Simulation summary

DFT-r2SCAN run on K2HgSiSe4 (I-42m, no. 121), +1.2% uniaxial strain along [001] finished: strain energy per atom = 0.900 meV/atom, σ_uniaxial (tensile > 0) = 0.869 GPa
r2SCAN+D4 run on CuPS3 (P4_2/mnm, no. 136), +2.4% uniaxial strain along [001] finished: strain energy per atom = 2.285 meV/atom, σ_uniaxial (tensile > 0) = 1.534 GPa
vdW-DF3-opt1 run on α-nitrogen (N), at 4.5 GPa (remark: doubtful: the result may have an error that comes from the set-up or the analysis) finished: lowest ω_opt(Γ) (< 0 if imaginary) = 40.19 cm-1
DFT-PBEsol run on BaMnO2 (Cmcm, no. 63) (remark: without LO-TO splitting) finished: highest optical phonon frequency at Γ = 557 cm-1
DFT-PBEsol run on Ga4CO4 (I-4, no. 82), +1.5% uniaxial strain along [110], other dimensions held finished: lowest ω_opt(Γ) (< 0 if imaginary) = 150.5 cm-1, average high-frequency dielectric constant = 4.494, mean long-wavelength refractive index = 2.120
PET-OMat-S+D3(BJ) (machine-learned potential) run on ordered CdS0.4Se0.2Te0.4 (I-4m2, no. 119) finished: second-order elastic constant C44 = 19.73 GPa, Voigt-Reuss-Hill Poisson ratio ν_VRH = 0.367, polycrystalline longitudinal elastic wave velocity vl = 3.530 km/s, transverse elastic wave velocity in the polycrystal = 1.620 km/s, θD from elastic constants = 175.9 K
PET-OMAD-S (machine-learned potential) run on BaYAgSTe2 (Cmcm) finished: volume = 28.1 Å³ per atom
DFT-HSE06 run on LaCo2Si (R-3m) finished: bulk modulus B = 111 GPa
DFT-PBEsol run on CaTaVO6 (Cm, no. 8) (remark: doubtful: the cell and its end members may not have kept one structure) finished: mixing enthalpy with respect to C2/m CaV2O6 and C2/m CaTa2O6 = 59.93 meV/atom
PET-OMat-S (machine-learned potential) run on HfTiC (Fmmm, no. 69) (remark: without LO-TO splitting) finished: highest optical phonon frequency at Γ = 516 cm-1
DFT-r2SCAN run on PbGe3Si (Imm2), +3% uniaxial strain along [010] finished: unit cell dimension a = 4.114 Å, unit-cell edge length b = 4.262 Å, unit-cell parameter c = 29.45 Å, mass density = 5.829 g/cc, mean nearest-neighbour distance = 2.518 Å, min. Ge–1NN distance = 2.481 Å
DFT-PBEsol run on NbPtAg4 (F-43m, no. 216) (remark: without LO-TO splitting) finished: highest optical phonon frequency at Γ = 340 cm-1
DFT-r2SCAN run on Sc3Zn2Ga (P-3m1, no. 164), +1.6% biaxial strain in the (0001) plane, other dimensions held finished: N(E) within ~0.2 eV of EF = 0.690 states/eV per atom, strain energy per atom = 6.263 meV/atom, ⟨σ∥⟩ (tension positive) = 3.287 GPa
vdW-DF3-opt2 run on Ba4N2HBr (R-3m), +1.5% biaxial strain in the (0001) plane finished: calculated direct gap Eg,dir = 1.122 eV
optB86b-vdW run on Li2SnF6 (lithium hexafluorostannate) (P-31m, no. 162) finished: ΔHf = -2.89 eV per atom
rev-vdW-DF2 run on ordered Mg0.5Zn1.5Pt (P6/mmm, no. 191) finished: ΔHf = -0.45 eV per atom
DFT (LDA) run on In3GaAlP5 (R3m), on the lattice of In3GaAlAs5 finished: calculated direct gap Eg,dir = 0.306 eV
r2SCAN+SOC run on Cr2O (P-3m1), on the lattice of V2O finished: calculated energy gap = 0.00 eV
DFT-PBEsol run on V3Cu (Cmmm, no. 65), at 10 GPa finished: N(E) within ~0.2 eV of EF = 0.850 states/eV per atom, Fermi-surface average of vF = 3.453 10⁵ m/s
DFT-HSE06 run on ZnGaAlS2O2 (C2, no. 5), +2% biaxial strain in the (001) plane, other dimensions held finished: mean nearest-neighbour distance = 1.983 Å, min. Al–1NN distance = 1.785 Å, d_max from Al to its first coordination shell = 1.785 Å
DFT (LDA) run on LuCoH6 (R-3m, no. 166) finished: calculated direct gap Eg,dir = 1.721 eV
vdW-DF3-opt2 run on MgAl2Se4 (R-3m, no. 166) finished: calculated energy gap = 1.02 eV
DFT (LDA) run on ZnS (zinc sulfide) (R3m, no. 160) finished: volume = 18.7 Å³ per atom; vs measured: ZnS (10-layer polytype, P63mc): volume 19.76 Å³/atom (diffraction)
DFT (LDA) run on Ti2ZrSnS8 (Cm, no. 8) finished: N(E) within ~0.4 eV of EF = 0.185 states/eV per atom
PET-MAD-S 1.6 (machine-learned potential) run on Li7P (Fm-3m) (remark: without LO-TO splitting) finished: highest optical phonon frequency at Γ = 420 cm-1
r2SCAN+rVV10 run on ordered Hg0.4Zn0.6Se0.2Te0.8 (R3m, no. 160) (remark: doubtful: it includes the strain energy of another functional's geometry) finished: ΔHf = -0.38 eV per atom
DFT-PBEsol run on WNi (Pmma, no. 51) finished: volume = 12.9 Å³ per atom
AM05 run on ordered Ta0.5Nb0.5B2 (Pmmm, no. 47), 1 + 1 superlattice finished: N(E) within ~0.4 eV of EF = 0.320 states/eV per atom, direction-averaged Drude plasma frequency = 8.561 eV, direction-averaged ρλ = 6.085 10⁻¹⁶ Ω m²
DFT-PBEsol run on K2Pd3Se4 (Fmmm) finished: lowest ω_opt(Γ) (< 0 if imaginary) = 68.36 cm-1
SCAN0 run on ordered Ga0.5Al0.5Sb (Pmc2_1, no. 26) finished: calculated direct gap Eg,dir = 1.813 eV
rev-vdW-DF2 run on TeAsBr (P3m1, no. 156) finished: lowest ω_opt(Γ) (< 0 if imaginary) = 78.42 cm-1, κl,avg (300 K) = 3.514 W m⁻¹ K⁻¹, phonon thermal conductivity perpendicular to the c-axis at room temperature = 4.718 W m⁻¹ K⁻¹, lattice thermal conductivity in the c direction at room temperature = 1.104 W m⁻¹ K⁻¹, Tr(κL)/3 at room temperature with zero isotopic mass variance = 3.549 W m⁻¹ K⁻¹
DFT (LDA) run on open-framework silicon (Si24) (Cmcm, no. 63), +1% biaxial strain in the (010) plane, other dimensions held (remark: without LO-TO splitting) finished: highest optical phonon frequency at Γ = 520 cm-1; vs measured: unstrained Si (diamond, Fd-3m): highest zone-centre phonon 519.5 cm⁻¹ (Raman)